We ran DFT (r2SCAN) on orthorhombic K2Na(O2)2 (Ibam, no. 72) and found that its V/N is 15 Å3/atom.
We ran DFT (r2SCAN) on Zr6PtSi2 (P-62m) and found that its V/N is 20 Å3/atom.
We ran DFT (r2SCAN) on orthorhombic LuNiGa4 (Cmcm, no. 63) and found that its V/N is 16 Å3/atom.
When La2Cu5Au5 (Pmmm) is calculated with DFT (r2SCAN), the V/N is 18 Å3/atom.
When tetragonal SrCu6P2 (P4/mmm, no. 123) is calculated with DFT (r2SCAN), the V/N is 15 Å3/atom.
When triclinic C15H10Cl4N2O5 (P-1, no. 2) is calculated with r²SCAN+rVV10, the V/N is 11 Å3/atom.
When tetragonal BaAu2GaSn (P4/nmm, no. 129) is calculated with DFT (r2SCAN), the V/N is 25 Å3/atom.
We ran DFT (r2SCAN) on tetragonal Sc2MgPd4Ga (P4/mmm, no. 123) and found that its V/N is 16 Å3/atom.
We ran r²SCAN+rVV10 on monoclinic bismuth trisulfide (C2/m, no. 12) and found that its V/N is 27 Å3/atom. In the lab, Bi2S3 (Pnma) shows a volume of 25.35 Å³/atom (diffraction).
When Ti4ZnSnC2 (P-6m2) is calculated with DFT (r2SCAN), the V/N is 14 Å3/atom.
We ran DFT (r2SCAN) on VFeP (P21/m) and found that its V/N is 11 Å3/atom.
When trigonal Ta10Ga6B (P-31m, no. 162) is calculated with DFT (r2SCAN), the V/N is 16 Å3/atom.